DFT results

Task: estimate the GGA-PBEsol result for Zr₂LaCsSe₆ (space group P6̄m2).
Answer: electronic density of states near the Fermi level (within about 0.2 eV) 0.289 states/eV per atom

Q: What does LDA give for MoCSi (space group I4mm) (+3% biaxial strain in the (001) plane, other dimensions held)?
A: The electronic density of states near the Fermi level (within about 0.2 eV) is 0.724 states/eV per atom and the average vF is 4.195 10⁵ m/s.

Task: estimate the GGA-PBE result for Pd₂Si₃ (space group P3̄m1).
Answer: electronic density of states near the Fermi level (within about 0.2 eV) 0.479 states/eV per atom

Task: estimate the PBE+D3 result for Pb3GeSn2 (space group Imm2) (+3% shear strain between [100] and [010]).
Answer: electronic density of states near the Fermi level (within about 0.2 eV) 0.214 states/eV per atom, strain energy 1.107 meV atom⁻¹ and shear stress σs 0.311 GPa

Task: estimate the GGA-PBE result for Sn₂La (space group Cmmm).
Answer: electronic density of states near the Fermi level (within about 0.2 eV) 0.514 states/eV per atom

Task: estimate the GGA-PBE result for ZrPtSi2 (space group Pmc21) (-2% uniaxial strain along [010]).
Answer: electronic density of states near the Fermi level (within about 0.2 eV) 0.505 states/eV per atom

Q: What does WC give for SnNiCu₂ (space group Amm2) (+1% biaxial strain parallel to (001))?
A: The electronic density of states near the Fermi level (within about 0.2 eV) is 0.436 states/eV per atom.

Q: What does LDA give for WZr (space group Cmmm)?
A: The electronic density of states near the Fermi level (within about 0.2 eV) is 1.147 states/eV per atom and the average vF is 5.421 10⁵ m/s.

Task: estimate the GGA-PBE result for K2CuFeH6 (space group P4/mmm).
Answer: electronic density of states near the Fermi level (within about 0.2 eV) 0.447 states/eV per atom, spin polarization near the Fermi level -78.89 % and maximum local spin moment 1.765 μ_B

Q: What does GGA-PBE give for InNb₂C MAX phase?
A: The electronic density of states near the Fermi level (within about 0.2 eV) is 0.462 states/eV per atom.

Task: estimate the r2SCAN+rVV10 result for IrRu (space group P6̄m2) (-3% (0001) biaxial strain, out-of-plane dimension fixed).
Answer: electronic density of states near the Fermi level (within about 0.2 eV) 0.810 states/eV per atom, average vF 6.187 10⁵ m/s, strain energy 77.67 meV atom⁻¹ and direction-averaged in-plane stress σip (positive for tension) -32.52 GPa

Task: estimate the revPBE result for Pb₂Zr₂Ca (space group P4/nmm).
Answer: electronic density of states near the Fermi level (within about 0.2 eV) 1.230 states/eV per atom

Task: estimate the LDA result for AlB₃N₂As₂ (space group Pmm2).
Answer: electronic density of states near the Fermi level (within about 0.2 eV) 0.239 states/eV per atom

Q: What does PW91 give for GePbCSn (space group P3m1)?
A: The electronic density of states near the Fermi level (within about 0.2 eV) is 0.551 states/eV per atom and the average vF is 6.083 10⁵ m/s.

Task: estimate the GGA-PBEsol result for MoZr₂HfSi₄ (space group Pmmm).
Answer: electronic density of states near the Fermi level (within about 0.2 eV) 0.591 states/eV per atom

Q: What does BLYP give for Fe2C (space group Pnnm) (-1.5% biaxial strain in the (100) plane)?
A: The electronic density of states near the Fermi level (within about 0.2 eV) is 0.832 states/eV per atom, the spin polarization near the Fermi level is -51.50 % and the maximum local spin moment is 1.492 μ_B.

Q: What does vdW-DF2 give for Ga₂In₂SeTe₃ (space group Pmm2) (3 GPa)?
A: The electronic density of states near the Fermi level (within about 0.2 eV) is 0.377 states/eV per atom.

Q: What does r²SCAN give for GaAgTe2 (space group P-421m)?
A: The electronic density of states near the Fermi level (within about 0.2 eV) is 0.273 states/eV per atom.

Task: estimate the GGA-PBE result for Mn6GaBi (space group P-6m2) (-0.8% uniaxial strain along [0001]).
Answer: electronic density of states near the Fermi level (within about 0.2 eV) 0.918 states/eV per atom, spin polarization near the Fermi level -3.60 % and maximum local spin moment 1.921 μ_B

Task: estimate the GGA-PBE result for a 2D slab of NbSSe (biaxial strain ε∥ = +1%).
Answer: electronic density of states near the Fermi level (within about 0.2 eV) 0.960 states/eV per atom, strain energy 2.522 meV atom⁻¹ and avg. in-plane σ2D (tension > 0) 1.258 N/m

Task: estimate the GGA-PBEsol result for Cr2Te3 (space group R-3).
Answer: electronic density of states near the Fermi level (within about 0.2 eV) 0.310 states/eV per atom, spin polarization near the Fermi level 82.33 % and maximum local spin moment 3.149 μ_B
Experiment gives Cr2Te3 (P-31c) an ordered moment of 2.1 μB (for Cr, neutron diffraction).

Q: What does GGA-PBEsol give for AlNbTiLu (space group Pmm2) (constrained to the LuHfNbAl lattice)?
A: The electronic density of states near the Fermi level (within about 0.2 eV) is 1.380 states/eV per atom and the average vF is 2.113 10⁵ m/s.

Q: What does revPBE give for L12-ordered PtFe₃?
A: The electronic density of states near the Fermi level (within about 0.2 eV) is 1.124 states/eV per atom, the average vF is 3.036 10⁵ m/s, the spin polarization near the Fermi level is -69.57 % and the maximum local spin moment is 2.781 μ_B.
When it is measured, the ordered moment is 2.7 μB (for Fe).

Task: estimate the MS2 result for InBPAs (space group R3m).
Answer: electronic density of states near the Fermi level (within about 0.2 eV) 0.201 states/eV per atom and average vF 3.990 10⁵ m/s